formula & symmetry & measured & theory & remark & result \\
\hline
AgYTe$_{2}$ & Fd$\bar{3}$m, No. 227 & AgYTe2 (trigonal, CuScS2 type, P3m1): density = 6.6 g/cm³ (X-ray) & DFT (r2SCAN) & - & density 6.39 g/cm³; energy above competing phases 69 meV/atom; cohesive energy 3.91 eV/atom \\
K2CS3 & C2/c & - & DFT (r2SCAN) & - & density 1.59 g/cm³; cohesive energy 3.67 eV/atom \\
ZrK$_{2}$Ge$_{2}$O$_{7}$ & C2/c, No. 15 & volume = 14.42 Å³/atom (diffraction) & DFT (r2SCAN) & - & volume 14.5 Å³ per atom \\
AlLiPoTe & I2$_{1}$2$_{1}$2$_{1}$, No. 24 & - & DD-r2SCANH with spin-orbit coupling & - & excess of the least direct gap over the band gap by DD-r2SCANH 0.00 eV \\
BiPb$_{2}$Ba & I4/mmm, No. 139 & - & DFT (r2SCAN) & - & volume 35.3 Å³ per atom \\
MnLaN$_{2}$ & Pmmn, No. 59 & - & DFT (r2SCAN) & - & volume 13.4 Å³ per atom \\
Ba2SiS4 & P21/m & - & r2SCANh & - & volume 27.3 Å³ per atom \\
WAlGdO$_{6}$ & P312, No. 149 & - & r2SCAN+U & the magnetic order is undecided & largest atomic moment 6.88 μB; magnetisation 0.75 T; lead of parallel spins over the best other order 0.0 meV per magnetic atom \\